First-principles data

Cr<sub>5</sub>MgTe<sub>8</sub> (space group F-43m, No. 216)
functional: DFT-r2SCAN
volume per atom: 27.5 Å^3/atom

AgCuIn<sub>2</sub>S<sub>2</sub>Te<sub>2</sub> (space group Fmm2, No. 42)
functional: PET-MAD-S 1.6 (machine-learned potential)
volume per atom: 27.1 Å^3/atom

FO<sub>3</sub>SeY (space group P2<sub>1</sub>/m, No. 11)
functional: DFT-PBEsol
volume per atom: 16.5 Å^3/atom

W3Se5Te (space group Cm)
functional: r2SCAN+D3(BJ)
volume per atom: 21.5 Å^3/atom

CoIrLa (space group Imma, No. 74)
functional: vdW-DF-cx
volume per atom: 17.1 Å^3/atom

MoNi4 (space group C2/m)
functional: EAM (force field)
volume per atom: 12.1 Å^3/atom
experiment: MoNi4 (I4/m): volume = 11.66 Å³/atom (diffraction)

Sr2SiO4 (space group P21/m)
functional: rigid-ion Morse (force field)
volume per atom: 15.7 Å^3/atom

Ta8Ga (space group Immm)
functional: PET-MAD-S 1.6 (machine-learned potential)
volume per atom: 17.7 Å^3/atom

CoTi (space group Pnma, No. 62)
functional: DFT-PBEsol
volume per atom: 12.8 Å^3/atom

K<sub>4</sub>PbSnZn<sub>2</sub> (space group Amm2, No. 38)
functional: DFT-r2SCAN
volume per atom: 35.6 Å^3/atom

Ni<sub>2</sub>Si<sub>2</sub>Ta (space group Fmmm, No. 69)
functional: DFT (LDA)
volume per atom: 12.4 Å^3/atom

InO<sub>4</sub>W (space group P2<sub>1</sub>/c, No. 14)
functional: PET-OMat-S (machine-learned potential)
volume per atom: 12.7 Å^3/atom